Calculated properties

V3S4 (C2/m), (110) surface, 6.1 Å film
functional: DFT (PBEsol)
remark: not the ground state
total magnetic moment per atom: 0.25 μB/atom

Ni4Ir3 (I4/mmm), ruthenium atom occupying an iridium lattice site (RuIr) (next to 8 Ir and 4 Ni), 1 in 15
functional: r2SCAN+rVV10
substitution energy E_sub: 0.01 eV

CsKCd2Sb2 (P-3m1), (11-20) surface, 4.8 Å film
functional: DFT (PBEsol)
ionisation energy: 3.05 eV

Cu4Ni4Pd (I4/mmm)
functional: DFT (PBEsol)
total magnetic moment per atom: 0.14 μB/atom

(0001) ilmenite cobalt titanate surface, 18.4 Å film
functional: rigid-ion Morse (force field)
surface energy per unit area: 0.98 J m-2

Y4AsTe3 (I4/mmm), (100) surface, 12.0 Å film
functional: HSE06 hybrid DFT
DOS within ~0.2 eV of E_F: 0.440 states/eV per atom

(110) CoCrV4 surface (P4/mmm), 4.1 Å film
functional: r2SCAN meta-GGA
avg. NN distance r_NN: 2.304 Å
height difference between the highest and lowest nuclei in the film: 2.021 Å
minimum distance between any two atoms: 2.295 Å

(11-20) OsBaF6 surface (R-3m), 11.3 Å film
functional: DFT (PBEsol)
calculated VBM–CBM gap: 0.00 eV

W3Mo3Pt2 (P4mm), Pd substituting for Pt (next to 4 Mo and 8 W), 1 in 8
functional: optB88-vdW
remark: doubtful: it includes the strain energy of another functional's geometry
substitution energy E_sub: 0.79 eV

MnSrSb2 (P4/nmm), cadmium atom occupying an antimony lattice site (CdSb) (8-fold site), 1 in 16
functional: DFT (PBEsol)
remark: not the ground state; doubtful
substitution energy E_sub: 0.54 eV

(010) MgSrBaAs2 surface (Cmc21), 17.3 Å film
functional: HISS+SOC
calculated E_g (direct): 1.575 eV

AlCuNiZr (P-3m1), mercury atom occupying an aluminum lattice site (HgAl) (next to 6 Ni), 1 in 8
functional: HSE03
DOS within ~0.4 eV of E_F: 0.479 states/eV per atom

Zn4S3Te (Amm2), Sb substituting for Te, 1 in 4
functional: r2SCAN meta-GGA
unit-cell edge length a: 3.871 Å
unit-cell edge length b: 7.927 Å
c-axis lattice parameter: 11.29 Å
avg. dopant–NN distance (4 neighbors): 2.542 Å
change in average atomic volume: -0.262 %

SnSi7Ge8 (Amm2), neutral tin-on-silicon antisite (SnSi) (site 3 of 4), 48-atom cell
functional: r2SCAN meta-GGA
mean outward NN displacement Δr around the defect: 0.171 Å
maximum host-atom displacement: 0.172 Å

NiPt6Co5 (Immm), neutral platinum-site vacancy (VPt) (next to 6 Co, 2 Ni and 4 Pt), 36-atom cell
functional: r2SCAN meta-GGA
DOS within ~0.4 eV of E_F: 0.835 states/eV per atom
degree of spin polarisation around E_F: -60.31 %
total magnetic moment per cell: 40.92 μB
largest local magnetic moment (spin contribution): 2.259 μB

zirconium diselenide (ZrSe2) (P-6m2), nanosheet, 3 layers
functional: rev-vdW-DF2
remark: doubtful
E_vac − E_CBM: 5.75 eV
lab value: ZrSe2 (P-3m1): electron affinity 5.02 eV ((001) face, photoemission threshold minus known band gap)